Computed values

- ordered ZnSn₀.₅Si₀.₅O₃ (R3, #146): optB88-vdW mean atomic volume 10.3 Å³ per atom
- Li2Sn2O5 (Ccc2): HSE06@PBE computed bandgap energy 3.55 eV
- Ag₅CuSb₂ (Pmm2, #25): PET-MAD-S 1.6 (machine-learned potential) bulk modulus K 88 GPa
- BiSb₃SeTe₅ (Cm, #8), -1% biaxial strain in the (001) plane: HSE03 computed smallest valence-to-conduction band gap at the same k-point 0.373 eV
- NiCoO2 (R-3m): SCAN (remark: doubtful) density of states N(E) averaged over approximately E_F ± 0.2 eV 0.180 states/eV per atom
- TiSn₂S₆ (P3̄m1, #164), -0.8% biaxial strain in the (0001) plane: PBE+D3(BJ) mean atomic volume 20.9 Å³ per atom
- Nb₃MoS₈ (Pmm2, #25), -1% uniaxial strain along [001]: vdW-DF-C09 (remark: doubtful) density of states N(E) averaged over approximately E_F ± 0.4 eV 0.580 states/eV per atom
- ordered Hf₀.₅Zr₀.₅O₂ (P4̄m2, #115), +3% uniaxial strain along [110]: SevenNet-0 (machine-learned potential) mean atomic volume 11.7 Å³ per atom
- NiFe (R3̄m, #166): PBE mean atomic volume 11.3 Å³ per atom [measured: NiFe (P4/mmm): volume = 11.49 Å³/atom (diffraction)]
- ordered Ba₀.₅Sr₀.₅Hf₀.₅Ti₀.₅O₃ (Pmmm, #47), -3% uniaxial strain along [001]: PBE+U computed smallest valence-to-conduction band gap at the same k-point 2.589 eV
- Li₈HfO₆ (R3̄, #148): PBEsol mean atomic volume 8.7 Å³ per atom
- Ge₅C₇ (Pmm2, #25): PBEsol formation enthalpy 0.83 eV per atom
- ordered Cd₀.₅Hg₀.₅S₀.₅Te₀.₅ (P3m1, #156): Stillinger-Weber (force field) mean atomic volume 29.1 Å³ per atom
- CuZnO₂ (P3m1, #156): SevenNet-0 (machine-learned potential) (remark: without LO-TO splitting) highest Γ-point phonon frequency 445 cm⁻¹
- TiMoSi (F4̄3m, #216): MACE-MPA-0 (machine-learned potential) formation enthalpy 0.27 eV per atom
- InGa3N4 (P-4m2), +2.4% biaxial strain in the (001) plane: HSE06@PBE computed smallest valence-to-conduction band gap at the same k-point 1.971 eV [measured: In0.25Ga0.75N (alloy, wurtzite, P63mc): band gap = 2.71 eV (film, spectroscopic ellipsometry)]
- WMoSe3Te, sheet, -0.75% uniaxial strain in its plane, at right angles to a shortest lattice vector: PBEsol (remark: doubtful) ionization potential 5.31 eV
- SnSe, sheet: r2SCAN ionization potential 4.73 eV
- ordered GaP₀.₅Sb₀.₅ (P4̄m2, #115): PBE+D3(BJ) (remark: doubtful: so small a gap may close between the k-points) computed bandgap energy 0.07 eV
- tetragonal BaTiO₃ (P4mm, #99), -0.5% biaxial strain in the (001) plane: PBEsol mean atomic volume 12.8 Å³ per atom [measured: unstrained BaTiO3 (P4mm): volume = 12.86 Å³/atom (diffraction)]
- BaSc₂ZrO₆ (P4/mmm, #123): PBE (remark: doubtful: it includes the strain energy of another functional's geometry) formation enthalpy -2.89 eV per atom
- Co (Fm-3m): PBEsol bulk modulus K 238 GPa [measured: bulk modulus = 187 GPa (fcc)]
- MoSSe (P3m1), -0.75% biaxial strain in the (0001) plane: PBE+D3(BJ) mean atomic volume 18.2 Å³ per atom
- Cd₂AsI (R3m, #160): PET-OMat-S+D3(BJ) (machine-learned potential) formation enthalpy -0.27 eV per atom
- SrAuAs (P6₃/mmc, #194), +3% biaxial strain in the (10-10) plane, other dimensions held: PBE ΔE vs. the undeformed cell 16.23 meV per atom, average in-plane normal stress (+ tensile, − compressive) 3.232 GPa
- CoNiGeSi (P2₁/m, #11), -1% biaxial strain in the (010) plane: revPBE density of states N(E) averaged over approximately E_F ± 0.2 eV 0.406 states/eV per atom, ΔE vs. the undeformed cell 0.761 meV per atom, average in-plane normal stress (+ tensile, − compressive) -1.016 GPa
- SrLa₂Sn₃O₉ (P3̄m1, #164): PBEsol density of states N(E) averaged over approximately E_F ± 0.4 eV 0.443 states/eV per atom
- MnBi (P6₃/mmc, #194), at 3 GPa: PBEsol lattice parameter a 4.160 angstrom, c-axis length 5.542 angstrom, ρ 10.55 g cm⁻³, average nearest-neighbor distance 2.772 angstrom, min. Bi–1NN distance 2.773 angstrom, longest Bi–neighbour distance in the first coordination sphere 2.773 angstrom [measured: MnBi (NiAs type, P63/mmc) at ambient pressure: a = 4.28, c = 6.11 Å, density = 9040 kg/m³, or 9.04 g/cm³]
- Fe₂PtNi (P2/m, #10), +1.5% biaxial strain in the (001) plane, other dimensions held: PBE (remark: doubtful) ΔE vs. the undeformed cell 7.699 meV per atom
- ordered Cd₀.₅Zn₀.₅S (R3m, #160): Stillinger-Weber (force field) mean atomic volume 22.2 Å³ per atom
- chalcopyrite CuGaS₂ (I4̄2d, #122), +2.4% biaxial strain in the (100) plane: CHGNet 0.3.0 (machine-learned potential) mean atomic volume 19.2 Å³ per atom [measured: unstrained CuGaS2 (I-42d): volume = 18.75 Å³/atom (diffraction)]
- BiSbTe₂ (P3m1, #156): vdW-DF-cx (remark: doubtful: it includes the strain energy of another functional's geometry) formation enthalpy -0.17 eV per atom